Within DFT (r2SCAN), simple cubic Sb (at 0.5 GPa) is found to have a bulk modulus B_0 of 66 GPa. When Sb (R-3m) at ambient pressure is measured, the bulk modulus is 38.3 GPa (measurement temperature between 1 and 300 K).

Within SevenNet-l3i5 (machine-learned potential), BiCs₃ (space group Fm-3m) (at 2 GPa) is found to have a bulk modulus B_0 of 14 GPa.

Within DFT (PBE), In₂YN₃ (space group P-3m1) is found to have a bulk modulus B_0 of 156 GPa.

Within DFT-LDA, cubic Laves phase Au₂Na is found to have a bulk modulus B_0 of 95 GPa.

ordered HgS₀.₂₅Se₀.₅Te₀.₂₅ (space group P3m1) was studied in Stillinger-Weber (force field), where its bulk modulus B_0 equals 51 GPa.

Within PET-OMAD-S (machine-learned potential), Sn₂NCl (space group R-3m) is found to have a bulk modulus B_0 of 60 GPa.

Within rev-vdW-DF2, PbBrI (space group P3m1) is found to have a bulk modulus B_0 of 15 GPa.

Within DFT-LDA, HgTe (space group F-43m) is found to have a bulk modulus B_0 of 46 GPa. Experimentally, it has a bulk modulus of 42.3 GPa.

ordered Ba₀.₅Sr₀.₅Hf₀.₅Ti₀.₅O₃ (space group P4/nmm) was studied in SevenNet-0 (machine-learned potential), where its bulk modulus B_0 equals 162 GPa.

Within SevenNet-l3i5 (machine-learned potential), Ga₃GdO₆ (space group R3) is found to have a bulk modulus B_0 of 153 GPa.

Within MACE-MPA-0 (machine-learned potential), Co₃Ir₃MoTa (space group Amm2) is found to have a bulk modulus B_0 of 288 GPa.

Within r2SCAN+rVV10, MoSSe (space group P-3m1) is found to have a bulk modulus B_0 of 51 GPa.

Zr₂CTl MAX phase was studied in DFT (PBEsol), where its bulk modulus B_0 equals 128 GPa.

Within DFT (r2SCAN), chalcopyrite SnCdAs₂ (space group I-42d) is found to have a bulk modulus B_0 of 55 GPa.

Within DFT (PBE), ordered Ga₀.₅Al₀.₅Bi (space group P-4m2) (on the lattice of GaAlSb2) is found to have a bulk modulus B_0 of 59 GPa.

zinc-blende GaP (space group F-43m) was studied in DFT-LDA, where its bulk modulus B_0 equals 90 GPa. In the lab, it shows a bulk modulus of 88.7 GPa (zincblende).

Within PET-MAD-S 1.6+D3(BJ) (machine-learned potential), Mg3PSb (space group P3m1) is found to have a bulk modulus B_0 of 53 GPa.

Within DFT-LDA, NbP (space group I4₁md) is found to have a bulk modulus B_0 of 211 GPa. As measured, it has a bulk modulus of 207 GPa (synchrotron XRD in a diamond anvil cell).

VSSe (space group P3m1) was studied in PBE+D3(BJ), where its bulk modulus B_0 equals 43 GPa.

Within MACE-MPA-0 (machine-learned potential), InTe (space group Pnnm) is found to have a bulk modulus B_0 of 19 GPa. Experiment gives InTe (I4/mcm) a bulk modulus of 28.7 GPa (high-pressure diffraction).

Within PET-OMat-S (machine-learned potential), Zr2Nb3N5 (space group P-6m2) is found to have a bulk modulus B_0 of 270 GPa.

ordered Ga₀.₂₅Al₀.₇₅N (space group P-43m) was studied in DFT (PBEsol), where its bulk modulus B_0 equals 199 GPa.

Within SevenNet-0+D3(BJ) (machine-learned potential), PbGeO₄ (space group Cmmm) (remark: doubtful: the cell is unstable against strain in DFT) is found to have a bulk modulus B_0 of 164 GPa.

L12 FePd₃ was studied in DFT (PBE), where its bulk modulus B_0 equals 170 GPa. When it is measured, the bulk modulus is 188 GPa (atomically ordered cubic (Cu3Au type), single crystal, high-pressure single-crystal neutron diffraction).

KHgSb (space group P63/mmc) was studied in PBE+D3(BJ) (remark: doubtful: it relaxed to a cell whose proportions differ from the given one's by over 8%), where its bulk modulus B_0 equals 30 GPa.

Within PET-OMAD-S (machine-learned potential), Pb₃Si₅ (space group R3m) is found to have a bulk modulus B_0 of 53 GPa.

ordered ZrS₁.₇₅Se₀.₂₅ (space group R3m) was studied in SevenNet-l3i5 (machine-learned potential), where its bulk modulus B_0 equals 39 GPa.

Within MACE-MPA-0 (machine-learned potential), ordered PbS₀.₂Se₀.₈ (space group I4/mmm) is found to have a bulk modulus B_0 of 44 GPa.

AlGa₂YN₄ (space group Pm) was studied in PET-OMAD-S+D3(BJ) (machine-learned potential), where its bulk modulus B_0 equals 163 GPa.

HfO2 (space group P42/nmc) was studied in DFT (PBE), where its bulk modulus B_0 equals 180 GPa. In the lab, HfO2 (PbCl2 type, Pnma) shows a bulk modulus of 340 GPa.

HfSi5C6 (space group P3m1) was studied in GFN1-xTB (tight binding), where its bulk modulus B_0 equals 176 GPa.

Within PET-OMat-S (machine-learned potential), W2VN3 (space group Pmn21) is found to have a bulk modulus B_0 of 356 GPa.